Simulation summary

- ZrAs2 (zirconium diarsenide) (Pnma, #62): DFT-PBE volume 19 Å³ per atom [observed: volume 18.87 Å³/atom (diffraction)]
- K2NiF4-type Sr2ZrO4: RPBE (remark: doubtful) mean electron effective mass 0.56 electron masses
- Li2NiIn (F-43m, #216), biaxially strained by -1.2% in the (111) plane: DFT (LDA) volume 14 Å³ per atom
- TaBiO4 (Cmcm, #63): DFT (LDA) volume 14 Å³ per atom [observed: TaBiO4 (Pnna): volume 13.72 Å³/atom (diffraction)]
- Li3Ni3TeO8 (R-3m, #166): DFT-r2SCAN density of states within about 0.4 eV of the Fermi level 0.195 states/eV per atom, spin polarisation near the Fermi level 91.99 %, largest spin moment on one atom 1.428 μB
- In3Cu5O4 (C2/m, #12): MACE-MPA-0 (machine-learned potential) (remark: without LO-TO splitting) highest zone-center phonon frequency 653 cm⁻¹
- RbAgCl2 (P4/mmm): DFT-PBEsol bulk modulus 29 GPa
- MnS (manganous sulfide) (P63/mmc, #194): SevenNet-0 (machine-learned potential) (remark: not the ground state; without LO-TO splitting) highest zone-center phonon frequency 227 cm⁻¹ [observed: MnS (rock salt, Fm-3m): highest zone-centre phonon 185 cm⁻¹ (infrared reflectance)]
- SnGe4SiN8 (C2/m, #12), biaxially strained by +1.2% in the (010) plane: HSE06@PBE calculated smallest direct gap 2.074 eV
- Mg4AlNbO8 (I-4, #82), +1.12% shear, axes [001] and [100]: DFT-PBE mean electron effective mass 0.43 electron masses
- rutile GeO2 (P42/mnm), at 6 GPa: rigid-ion Morse (force field) (remark: without LO-TO splitting) highest zone-center phonon frequency 1003 cm⁻¹ [observed: GeO2 (rutile-type, P42/mnm) at ambient pressure: highest zone-centre phonon 873 cm⁻¹ (300 K, micro-Raman spectroscopy)]
- PtMoSe2Te2 (P3m1): DFT (LDA) density of states within about 0.2 eV of the Fermi level 0.457 states/eV per atom
- SrPbTi2O6 (P4/mmm, #123), biaxially strained by +1.5% in the (001) plane: mBJ mean electron effective mass 0.85 electron masses
- Al2CO (aluminium monoxycarbide) (Ima2, #46): SevenNet-l3i5+D3(BJ) (machine-learned potential) shear modulus (Hill average) 73.88 GPa, Young's modulus (Hill average) 194.1 GPa, highest zone-centre vibration of the computed cell 802.2 cm⁻¹, energy relative to the R3m order -68.53 meV/atom
- GeSn2Mg3O6 (Pmm2, #25), under 6 GPa: PBE+D3(BJ) lattice constant a 3.213 Å, lattice constant b 11.04 Å, lattice constant c 4.426 Å, density 5.065 g/cm³, mean distance to the nearest neighbour 1.985 Å, mean distance from the Mg site to its 4 nearest neighbours 1.949 Å
- SrMn4InO7 (Cmc21, #36): PBE+U net magnetic moment 0.0 μB per atom
- FeSi-type ruthenium monosilicide (P213, #198): DFT-PBEsol (remark: doubtful: it includes the strain energy of another functional's geometry) formation energy -0.7 eV per atom [observed: RuSi (phase not stated): formation enthalpy -84.5 kJ/mol (298 K)]
- C54 titanium disilicide, uniaxial strain ε = +2% along [001]: MS2 density of states within about 0.2 eV of the Fermi level 0.369 states/eV per atom
- Sn2Ge2SSe3 (Pm, #6), biaxially strained by +2.4% in the (001) plane: rev-vdW-DF2 longest distance from S to its first shell of neighbours 2.552 Å, strain normal to the (001) plane -1.353 %
- PbTl2GeTe2, sheet, +2.4% uniaxial strain along a shortest lattice vector: DFT-PBEsol (remark: doubtful) density of states within about 0.2 eV of the Fermi level 0.059 states/eV per atom
- α-trigermanium tetranitride, biaxially strained by -1.5% in the (11-20) plane: DFT-PBEsol (remark: doubtful) energy relative to the unstrained cell 5.943 meV/atom
- Cu3CoNi2P3 (Amm2, #38), biaxially strained by -1% in the (010) plane: MS2 (remark: doubtful: it includes the strain energy of another functional's geometry) energy relative to the unstrained cell -2.086 meV/atom
- BAs (boron monoarsenide) (P63/mmc, #194): GFN1-xTB (tight binding) (remark: without LO-TO splitting) highest zone-center phonon frequency 851 cm⁻¹ [observed: BAs (zinc blende, F-43m): highest zone-centre phonon 697.7 cm⁻¹ (single crystal, Raman spectroscopy)]
- Cd7SSe6 (Imm2, #44): MACE-MPA-0 (machine-learned potential) volume 30 Å³ per atom